DFT results

crystal & symmetry & case & method & remark & result & expt. \\
\hline
PBr3 & P63 & - & GLLB-SC & - & direction-averaged hole mass m$_h$ (harmonic mean) 4.549 m0 & - \\
CoAgCu & Imm2 & at 6 GPa & r²SCAN & - & net spin moment 0.58 μB per atom & - \\
In$_2$GaSbAs$_2$ & Cm & - & PBE & doubtful: it includes the strain energy of another functional's geometry & E$_f$ -0.20 eV per atom & - \\
PbSi3C4 & Amm2 & Pm order & GFN1-xTB (tight binding) & - & relative energy vs. Amm2 ordering 0.006 meV atom⁻¹ & - \\
Ba$_2$CaHf$_3$O$_9$ & P$\bar{3}$m1 & - & PBEsol & doubtful & direction-averaged hole mass m$_h$ (harmonic mean) 1.258 m0 & - \\
AgAl$_3$ & P$\bar{6}$m2 & - & MACE-MPA-0 (machine-learned potential) & - & cell volume per atom 16.7 Å³/atom & - \\
Li$_2$CuBi & Fm$\bar{3}$m & at 12 GPa & r²SCAN+D3(BJ) & - & density of electronic states g(E) within roughly 0.2 eV on either side of the Fermi level 0.267 states/eV per atom; mean Fermi velocity ⟨v$_F$⟩ 8.163 10⁵ m/s & - \\
Sr$_3$HfTiO$_7$ & I4mm & +1.5% uniaxial strain along [001] & MACE-MPA-0 (machine-learned potential) & - & cell volume per atom 14.3 Å³/atom & - \\
TiTa$_2$NbC$_4$ & Cm & +1.5% biaxial strain in the (010) plane & PBEsol & - & density of electronic states g(E) within roughly 0.2 eV on either side of the Fermi level 0.320 states/eV per atom; strain-induced change in total energy 9.550 meV atom⁻¹; mean in-plane stress (negative in compression) 9.682 GPa & - \\
ordered Al$_{0.125}$In$_{0.125}$Ga$_{0.75}$Sb & F$\bar{4}$3m & - & r²SCAN+D4 & - & theoretical VBM–CBM gap 0.36 eV & - \\
In2GaAlS6 & R3 & - & PBE & - & density 4.232 g/cc; ⟨d$_{NN}$⟩ 2.441 Å; lattice constant a 6.408 Å; lattice parameter c 17.17 Å; mean distance between the sulfur site and the 4 closest atoms 2.568 Å & - \\
TaMo$_4$ & R$\bar{3}$m & - & PBEsol & - & E$_f$ 0.31 eV per atom & - \\
ZrTi$_5$N$_6$ & C2/m & - & PBE & - & E$_f$ -1.76 eV per atom & - \\
SiO2 & P6222 & +1.6% biaxial strain in the (11-20) plane & SCAN & - & theoretical VBM–CBM gap 5.93 eV & unstrained SiO2 (amorphous, fused silica): band gap 8.7 eV \\
CsCl-type rubidium iodide & - & on the lattice of KI & PBEsol & without LO-TO splitting & ω$_{max}$(Γ) 80 cm⁻¹ & RbI (Fm-3m): highest zone-centre phonon 76 cm⁻¹ (film, far-infrared transmission) \\
SrTiRu2Si2 & P4mm & - & PBE & - & density 5.357 g/cc; ⟨d$_{NN}$⟩ 2.589 Å; lattice constant a 4.115 Å; lattice parameter c 7.207 Å; mean distance between the titanium site and the 9 closest atoms 2.765 Å & - \\
MnCoS & F$\bar{4}$3m & - & LDA & - & density of electronic states g(E) within roughly 0.2 eV on either side of the Fermi level 0.613 states/eV per atom; mean Fermi velocity ⟨v$_F$⟩ 2.511 10⁵ m/s; spin polarization near the Fermi level 99.89 %; polycrystalline shear modulus in the Voigt-Reuss-Hill approximation 21.39 GPa; isotropic Young's modulus in the Voigt–Reuss–Hill (VRH) scheme 61.69 GPa; elastic stiffness c11 208.9 GPa & - \\
Cu$_4$NH & P$\bar{4}$3m & +1.2% biaxial strain in the (001) plane & PET-OMat-S (machine-learned potential) & - & lowest optical phonon frequency at Γ (imaginary shown as negative) 58.47 cm⁻¹ & - \\
BaZnOS (barium zinc oxysulfide) & Cmcm & - & MACE-MPA-0 (machine-learned potential) & - & E$_f$ -1.84 eV per atom & - \\
cubic perovskite sodium tantalum oxide & - & - & HSE06 & - & theoretical E$_g$ (direct) 4.399 eV & NaTaO3 (perovskite, Pnma): band gap 4.0 eV (powder, solid-state synthesis at 850 °C) \\
In3GaN4 & P3m1 & -1.6% uniaxial strain along [0001] & HSE06 & - & theoretical VBM–CBM gap 0.93 eV & - \\
ordered Sn$_{0.125}$Si$_{0.375}$Ge$_{0.5}$ & P$\bar{4}$3m & - & PBE & - & polycrystalline shear modulus in the Voigt-Reuss-Hill approximation 47.81 GPa; isotropic Young's modulus in the Voigt–Reuss–Hill (VRH) scheme 115.0 GPa; elastic stiffness c11 113.0 GPa; elastic stiffness c12 40.31 GPa; elastic stiffness c44 57.46 GPa & - \\
ordered AlP$_{0.5}$As$_{0.5}$ & P3m1 & -1% uniaxial strain along [0001] & PBEsol & - & strain-induced change in total energy 1.079 meV atom⁻¹; longitudinal stress in uniaxial tension (+) or compression (−) -1.486 GPa & - \\
HfWO5 & Pmn21 & at 8 GPa & TPSS & - & electron band mass 0.64 m0 & - \\